Calculated properties

1. rock-salt LiCl (Fm-3m), +1.5% biaxial strain in the (110) plane: r2SCAN volume 17.1 Å³ per atom; vs lab value: unstrained LiCl (Fm-3m): volume = 17.00 Å³/atom (diffraction)
2. Ni1 Si4 Ti1 (Amm2), at 8 GPa: MACE-MPA-0 (machine-learned potential) volume 12.3 Å³ per atom
3. gamma-TiH (P4_2/mmc), -2.4% biaxial strain in the (001) plane: r2SCAN volume 9.7 Å³ per atom
4. Bi1 O6 Sr2 Ta1 (Amm2): PBEsol volume 16.4 Å³ per atom
5. NbTa5C6 (P-3m1): PET-OMAD-S (machine-learned potential) volume 11.0 Å³ per atom
6. Cu2 In1 O4 Sc1 (C2/m), +2% biaxial strain in the (010) plane: PBEsol+U volume 13.6 Å³ per atom
7. Ag3 H4 Li1 Pd2 (Amm2), +1% uniaxial strain along [100]: PBE volume 11.5 Å³ per atom
8. perovskite KMgF3 (Pm-3m): PBEsol volume 12.7 Å³ per atom; vs lab value: volume = 12.70 Å³/atom (diffraction)